Simulation summary

TiMnGaC (space group P-6m2, #187), neutral Mn-site vacancy, 32-atom cell / HSE12 / electronic density of states near the Fermi level (within about 0.4 eV): 0.302 states/eV per atom / spin polarization ratio near the Fermi energy: 12.89 % / total spin moment per cell: 19.47 μ_B / maximum site-projected spin moment: 3.316 μ_B
Y₈Ge₃PS₄ (space group R-3m, #166) / optPBE-vdW / electronic density of states near the Fermi level (within about 0.4 eV): 0.218 states/eV per atom
Ge₂Si₂C (space group Cm, #8), neutral Ge-site vacancy (next to 1 C), 50-atom cell / r²SCAN+SOC / electronic density of states near the Fermi level (within about 0.4 eV): 0.144 states/eV per atom
Ti₂Mo (space group I4/mmm, #139) / DFT (r2SCAN) / electronic density of states near the Fermi level (within about 0.4 eV): 1.434 states/eV per atom
Mg₆LaSc (space group P4/mmm, #123), neutral Sc-on-Mg antisite defect (next to 2 La, 10 Mg and 2 Sc), 32-atom cell / HISS / electronic density of states near the Fermi level (within about 0.4 eV): 0.465 states/eV per atom
BaCaMgZn (space group F-43m, #216), neutral Ba-on-Ca antisite defect, 32-atom cell / hybrid DFT (HSE06) / electronic density of states near the Fermi level (within about 0.4 eV): 0.727 states/eV per atom
TiTa6W5 (space group Immm), neutral Ti-on-W antisite (site 1 of 3), 24-atom cell / hybrid DFT (HSE06) / electronic density of states near the Fermi level (within about 0.4 eV): 0.754 states/eV per atom
HfTi₃VN₅ (space group Cm, #8) / mBEEF / electronic density of states near the Fermi level (within about 0.4 eV): 0.397 states/eV per atom
MgLaPd₂ (space group R-3m, #166) / r²SCAN+SOC / electronic density of states near the Fermi level (within about 0.4 eV): 0.439 states/eV per atom
Fe5PtPd4 (space group P4/mmm), Li substituting for Pd (site 1 of 2), 12.5% Li / DFT (r2SCAN) / electronic density of states near the Fermi level (within about 0.4 eV): 0.648 states/eV per atom / spin polarization ratio near the Fermi energy: -60.04 % / total spin moment per cell: 34.27 μ_B / maximum site-projected spin moment: 3.269 μ_B
TaVMo₈Si₆ (space group C2, #5), neutral vanadium-on-Si antisite defect (next to 8 Mo and 2 Si), 32-atom cell / MS-B86bl / electronic density of states near the Fermi level (within about 0.4 eV): 0.668 states/eV per atom
LiBa₃Nb₂O₉ (space group P-3m1, #164), neutral Li-on-Ba antisite defect (site 1 of 2), 45-atom cell / DFT (r2SCAN) / electronic density of states near the Fermi level (within about 0.4 eV): 0.675 states/eV per atom
Zr₂Zn₃ (space group P4/mbm, #127) / DFT (LDA) / electronic density of states near the Fermi level (within about 0.4 eV): 0.523 states/eV per atom
Ti₉In₃O₂ (space group P-3m1, #164) / hybrid DFT (HSE06) / electronic density of states near the Fermi level (within about 0.4 eV): 0.610 states/eV per atom
Ni₂AuIn (space group P4/mmm, #123), Ag atom occupying an Au lattice site, 1 in 8 / hybrid DFT (HSE06) (remark: doubtful: the average over energy may be far from the value at the Fermi level itself, and can even change the other way) / electronic density of states near the Fermi level (within about 0.4 eV): 0.256 states/eV per atom
V5S4 (space group I4/m), Ru substituting for V (7-fold site), 6.67% Ru / DFT (r2SCAN) / electronic density of states near the Fermi level (within about 0.4 eV): 0.595 states/eV per atom
HfWSi (space group Pnma), Bi substituting for Si, 1 in 8 / DFT (r2SCAN) / electronic density of states near the Fermi level (within about 0.4 eV): 0.423 states/eV per atom
Pt3Pd3Ge2Si (space group P-6), Ga substituting for Si, 25% Ga / DFT (r2SCAN) / electronic density of states near the Fermi level (within about 0.4 eV): 0.242 states/eV per atom
NbW2Mo (space group F-43m), Ta substituting for W (next to 4 Mo and 4 W), 1 in 16 / DFT (r2SCAN) (remark: doubtful) / electronic density of states near the Fermi level (within about 0.4 eV): 0.477 states/eV per atom
AgCuSnTe₃ (space group P2₁/m, #11), neutral Cu-on-Te antisite defect (next to 3 Ag, 2 Sn and 1 Te), 24-atom cell / DFT (LDA) (remark: doubtful: the cells may differ in a second way, such as a distortion that only some of them made, so their differences needn't come from the stated change) / electronic density of states near the Fermi level (within about 0.4 eV): 0.445 states/eV per atom
MgNi₄P₂ (space group P4₂/mnm, #136), neutral P-on-Ni antisite defect, 28-atom cell / DFT (r2SCAN) / electronic density of states near the Fermi level (within about 0.4 eV): 0.502 states/eV per atom
Ba3Ti2InO9 (space group P-3m1) / hybrid DFT (HSE06) / electronic density of states near the Fermi level (within about 0.4 eV): 0.220 states/eV per atom / spin polarization ratio near the Fermi energy: -86.97 % / maximum site-projected spin moment: 0.276 μ_B
cubic perovskite SrFeO3 (space group Pm-3m) / DFT (PBEsol) / electronic density of states near the Fermi level (within about 0.4 eV): 0.239 states/eV per atom / spin polarization ratio near the Fermi energy: -32.83 % / maximum site-projected spin moment: 2.724 μ_B [lab value: ordered moment = 2.96 μB (for Fe, at 2 K, by neutron diffraction, on a single crystal)]
Mg₂NiAg (space group P4/mmm, #123), neutral Ag-on-Ni antisite defect, 32-atom cell / hybrid DFT (HSE06) / electronic density of states near the Fermi level (within about 0.4 eV): 0.322 states/eV per atom